First-principles data

Q: What does PBEsol give for CoPdPt (space group #44)?
A: The net magnetization is 0.9 Bohr magnetons per atom.

Q: What does r2SCAN give for Na4Si3Ge (space group Pmm2)?
A: The longest Na bond length in the first coordination shell is 3.822 angstrom.

Task: estimate the r2SCANh result for LiSbO<sub>3</sub> (space group #167).
Answer: computed energy gap 3.7 eV

Q: What does PBEsol give for spinel CoFe<sub>2</sub>O<sub>4</sub> (pressurized to 6 GPa) (remark: doubtful: two programs disagree under PBEsol)?
A: The net magnetization is 0.7 Bohr magnetons per atom.
Measurements on CoFe2O4 (inverse spinel, Fd-3m) at ambient pressure find a saturation moment per atom of 0.529 μB (extrapolated to 0 K).

Task: estimate the HSE06 result for Cu<sub>2</sub>In<sub>5</sub>GaP<sub>4</sub>S<sub>4</sub> (space group #121).
Answer: computed energy gap 1.3 eV

Q: What does SevenNet-l3i5 (machine-learned potential) give for Ga<sub>3</sub>In<sub>2</sub>P<sub>2</sub>Sb<sub>3</sub> (space group #119)?
A: The V/N is 28 Å^3/atom.

Q: What does PBEsol give for TaW<sub>3</sub>Cu<sub>2</sub> (space group #65) (-1.5% [010] uniaxial strain)?
A: The V/N is 15 Å^3/atom.

Q: What does HSE06@PBE give for Pb<sub>2</sub>ZrSnO<sub>6</sub> (space group #6)?
A: The computed minimum direct energy gap is 3.806 eV.

Task: estimate the r2SCAN result for CaF2-type FeSi<sub>2</sub>.
Answer: V/N 13 Å^3/atom
Measurements on FeSi2 (P4/mmm) find a volume of 12.88 Å³/atom (diffraction).

Q: What does r2SCAN+D3(BJ) give for LaIBr (space group #11)?
A: The density of states N(E) averaged over approximately E<sub>F</sub> ± 0.2 eV is 0.665 states/eV per atom.

Q: What does HSE06+D3 give for Bi<sub>2</sub>Sb<sub>2</sub>STe<sub>5</sub> (space group #160) (+2% [11-20] uniaxial strain)?
A: The lattice parameter c is 60.54 angstrom, the crystal density is 6.894 g cm⁻³, the mean NN distance is 2.974 angstrom, the shortest bond length from Bi to its first coordination sphere is 2.739 angstrom, the longest Bi bond length in the first coordination shell is 3.212 angstrom and the mean transverse strain ε<sub>trans</sub> is -0.671 %.

Q: What does SG4 give for Y3Pd2Al (space group P4/mmm)?
A: The density of states N(E) averaged over approximately E<sub>F</sub> ± 0.2 eV is 0.641 states/eV per atom.

Task: estimate the PBEsol result for SiO<sub>2</sub> (space group #141) (anatase-type starting geometry).
Answer: energy relative to the I41/amd phase 114.5 meV/atom

Q: What does PET-OMat-S (machine-learned potential) give for Ti<sub>5</sub>TaCo<sub>6</sub> (space group #65)?
A: The B<sub>0</sub> is 161 GPa.

Q: What does PBEsol give for CrMoSi<sub>2</sub>C<sub>4</sub> (space group #156)?
A: The formation enthalpy is 0.2 eV per atom.

Task: estimate the r2SCAN result for TaHg<sub>3</sub> (space group #187) (same cell size and shape as TaAu<sub>3</sub>).
Answer: elastic stiffness constant C<sub>13</sub> 170.7 GPa, elastic stiffness constant C<sub>33</sub> 326.1 GPa, elastic stiffness constant C<sub>44</sub> 60.27 GPa, ν (Hill average) 0.383, polycrystalline longitudinal elastic wave velocity v<sub>l</sub> 4.018 km/s and shear sound speed (polycrystalline) 1.752 km/s